HSE06 hybrid DFT gives HfCe3O8 [No. 123] (under 4.5 GPa pressure) a calculated band gap of 3.50 eV. DFT (PBEsol) gives NaLiTa2O6 [R3] a directionally averaged hole effective mass (harmonic mean) of 2.304 m_e. r2SCAN meta-GGA gives tetragonal WO3 [No. 129] an average volume per atom of 14.0 Å³/atom. Measurements on it find a volume of 13.83 Å³/atom (diffraction). DFT (PBE) predicts that Mo2Hf2CN [No. 65] ((010)-plane biaxial strain: +2%) has a near-Fermi-level density of states (DOS, window half-width ≈ 0.2 eV) of 0.643 states/eV per atom. PET-MAD-S 1.6 (machine-learned potential) predicts that δ1-MoN (remark: without LO-TO splitting) has a highest-frequency Γ mode without LO–TO splitting of 392 cm^-1. vdW-DF-C09 gives SnPbSSe [No. 38] an average volume per atom of 25.9 Å³/atom. DFT-LDA predicts that AgEuO2 [No. 166] has a total magnetic moment per atom of 1.50 Bohr magnetons per atom. DFT (PBE) predicts that Ta2O5 [No. 59] (under 3 GPa pressure) has an average volume per atom of 14.0 Å³/atom. When Ta2O5 (Pmmm) at ambient pressure is measured, the volume is 12.73 Å³/atom (diffraction). PET-OMAD-S (machine-learned potential) gives Cu2Au [No. 164] (-3% uniaxial strain parallel to [0001]) (remark: without LO-TO splitting) a highest-frequency Γ mode without LO–TO splitting of 253 cm^-1. PBE+D3(BJ) predicts that ordered Mg0.5Hg0.5Cl2 [No. 115] has an average volume per atom of 26.6 Å³/atom. DFT (PBE) gives TiW3Co8 [P-4m2] a total magnetic moment per atom of 0.20 Bohr magnetons per atom. DFT (PBE) predicts that a 2D sheet of ordered MgI1.25Br0.75 (biaxially strained in plane by +4.5%) has a strain-induced change in total energy of 20.43 meV/atom and an average in-plane stress σ2D (+ tensile, − compressive) of 1.415 N/m. PBE+D3(BJ) predicts that alpha-MgCl2 has a lowest optical-branch frequency at the BZ center (negative for an imaginary mode) of 156.9 cm^-1 and a one-third of the trace of the high-frequency dielectric tensor of 2.871. DFT (PBE) gives Cu6S3SeTe2 [No. 156] a formation energy of -0.10 eV/atom. DFT (PBEsol) predicts that InSc2N3 [No. 12] (+1.5% uniaxial strain parallel to [001]) has an average volume per atom of 11.8 Å³/atom. r2SCAN meta-GGA predicts that Ta2NbW2C5 [C2/m] (+1.5% uniaxial strain along [001]) has an average volume per atom of 11.0 Å³/atom.